Si6CGe5 (space group P3m1), +3% biaxial strain in the (0001) plane, other dimensions held by PBE => near-Fermi-level density of states (DOS, window half-width ≈ 0.4 eV) 0.080 states/eV per atom
312 MAX phase Ti<sub>3</sub>C<sub>2</sub>Ge, (0001)-plane biaxial strain: +2.4% by PBE => near-Fermi-level density of states (DOS, window half-width ≈ 0.4 eV) 0.332 states/eV per atom, strain energy per atom 16.56 meV/atom, average in-plane stress (σ<sub>xx</sub> + σ<sub>yy</sub>)/2 (tensile > 0) 8.721 GPa
Sn<sub>3</sub>GeSi<sub>3</sub> (space group Cm, No. 8), [001]–[010] shear strain: +0.75% by PBEsol => near-Fermi-level density of states (DOS, window half-width ≈ 0.4 eV) 0.084 states/eV per atom, strain energy per atom 0.188 meV/atom, stress in shear 0.322 GPa
BAlSbAs (space group Pmc2<sub>1</sub>, No. 26), ordered Pm structure with 67% unlike-atom pairs by PBEsol => near-Fermi-level density of states (DOS, window half-width ≈ 0.4 eV) 0.128 states/eV per atom, relative energy vs. the Pm ordering with 50% heteroatomic pairs -27.38 meV/atom
orthorhombic Hf1 Mo1 Se8 V2 (space group Cmmm) by LDA => near-Fermi-level density of states (DOS, window half-width ≈ 0.4 eV) 0.764 states/eV per atom, spin polarisation in the vicinity of the Fermi level 11.95 %, maximum local spin moment 0.721 μ_B
ZrTiNb4Si12 (space group P2) by LAK => near-Fermi-level density of states (DOS, window half-width ≈ 0.4 eV) 0.248 states/eV per atom
NbW<sub>2</sub>MoS<sub>8</sub> (space group P-6m2, No. 187) by GFN1-xTB (tight binding) => near-Fermi-level density of states (DOS, window half-width ≈ 0.4 eV) 0.241 states/eV per atom, isotropic shear modulus μ (Hill approximation) 27.14 GPa, VRH Young's modulus 70.51 GPa, C11 167.4 GPa, C12 40.54 GPa, C13 14.14 GPa
VW<sub>2</sub>MoS<sub>8</sub> (space group P-6m2, No. 187), lattice fixed to that of NbW<sub>2</sub>MoS<sub>8</sub> by LDA => near-Fermi-level density of states (DOS, window half-width ≈ 0.4 eV) 0.202 states/eV per atom, spin polarisation in the vicinity of the Fermi level -6.87 %, maximum local spin moment 0.283 μ_B
TiMo2ReS8 (space group P3m1) by LDA (remark: doubtful) => near-Fermi-level density of states (DOS, window half-width ≈ 0.4 eV) 0.317 states/eV per atom
Ta<sub>3</sub>NbCr<sub>2</sub>N<sub>6</sub> (space group Pm, No. 6), non-spin-polarized by r2SCAN => near-Fermi-level density of states (DOS, window half-width ≈ 0.4 eV) 0.545 states/eV per atom
ZrFe<sub>6</sub>Ge<sub>6</sub> (space group P6/mmm, No. 191), (11-20)-plane biaxial strain: -2.4% by LDA (VWN) => near-Fermi-level density of states (DOS, window half-width ≈ 0.4 eV) 1.054 states/eV per atom, spin polarisation in the vicinity of the Fermi level -39.12 %, maximum local spin moment 1.435 μ_B [measured: unstrained ZrFe6Ge6 (P6/mmm): ordered moment = 1.96 μB (for Fe, 2 K, powder neutron diffraction)]
VMo3S6Se2 (space group Pm) by optB86b-vdW (remark: doubtful) => near-Fermi-level density of states (DOS, window half-width ≈ 0.4 eV) 0.259 states/eV per atom
W3MoS4Te4 (space group Pm) by r2SCAN+rVV10 => near-Fermi-level density of states (DOS, window half-width ≈ 0.4 eV) 0.277 states/eV per atom
VIrS4 (space group P21/c), at 5 GPa by r2SCAN => near-Fermi-level density of states (DOS, window half-width ≈ 0.4 eV) 0.318 states/eV per atom, spin polarisation in the vicinity of the Fermi level -25.36 %, maximum local spin moment 1.921 μ_B
CrNbS4 (space group Cmmm), no spin by PBE => near-Fermi-level density of states (DOS, window half-width ≈ 0.4 eV) 0.820 states/eV per atom
ZrTi7N8 (space group C2/m), +1% biaxial strain in the (001) plane, other dimensions held by PBEsol => near-Fermi-level density of states (DOS, window half-width ≈ 0.4 eV) 0.406 states/eV per atom, strain energy per atom 3.911 meV/atom, average in-plane stress (σ<sub>xx</sub> + σ<sub>yy</sub>)/2 (tensile > 0) 6.620 GPa
ordered Si<sub>0.25</sub>Ge<sub>1.75</sub>Mo (space group Pm, No. 6), (001)-plane biaxial strain: -0.5% by rev-vdW-DF2 => near-Fermi-level density of states (DOS, window half-width ≈ 0.4 eV) 0.149 states/eV per atom, strain energy per atom 0.730 meV/atom, average in-plane stress (σ<sub>xx</sub> + σ<sub>yy</sub>)/2 (tensile > 0) -1.647 GPa
NbSi<sub>5</sub>C<sub>6</sub> (space group P3m1, No. 156), (0001)-plane biaxial strain: -1.6% by r2SCAN => near-Fermi-level density of states (DOS, window half-width ≈ 0.4 eV) 0.188 states/eV per atom, strain energy per atom 9.798 meV/atom, average in-plane stress (σ<sub>xx</sub> + σ<sub>yy</sub>)/2 (tensile > 0) -9.300 GPa
Cu<sub>4</sub>SnSiO<sub>8</sub> (space group P2/m, No. 10), (001)-plane biaxial strain: +1.5% by r2SCAN => near-Fermi-level density of states (DOS, window half-width ≈ 0.4 eV) 0.494 states/eV per atom
Ag<sub>3</sub>SbO<sub>4</sub> (space group P-43n, No. 218) by rSCAN (remark: doubtful) => near-Fermi-level density of states (DOS, window half-width ≈ 0.4 eV) 0.126 states/eV per atom
W<sub>6</sub>MoN<sub>7</sub> (space group P-6m2, No. 187), (11-20)-plane biaxial strain: +3% by r2SCAN => near-Fermi-level density of states (DOS, window half-width ≈ 0.4 eV) 0.527 states/eV per atom, strain energy per atom 31.38 meV/atom, average in-plane stress (σ<sub>xx</sub> + σ<sub>yy</sub>)/2 (tensile > 0) 14.53 GPa
W<sub>5</sub>Ge<sub>3</sub> (space group P6<sub>3</sub>/mcm, No. 193), (10-10) biaxial strain, ε<sub>∥</sub> = +1%, ε<sub>⊥</sub> = 0 by PBEsol => near-Fermi-level density of states (DOS, window half-width ≈ 0.4 eV) 0.707 states/eV per atom, strain energy per atom 5.163 meV/atom, average in-plane stress (σ<sub>xx</sub> + σ<sub>yy</sub>)/2 (tensile > 0) 5.221 GPa
Li2TaO2 (space group C2/m), on the lattice of Li2VO2 by PBEsol => near-Fermi-level density of states (DOS, window half-width ≈ 0.4 eV) 0.210 states/eV per atom
Ru2Ni5Ge2Si2 (space group P3m1) by LDA => near-Fermi-level density of states (DOS, window half-width ≈ 0.4 eV) 0.618 states/eV per atom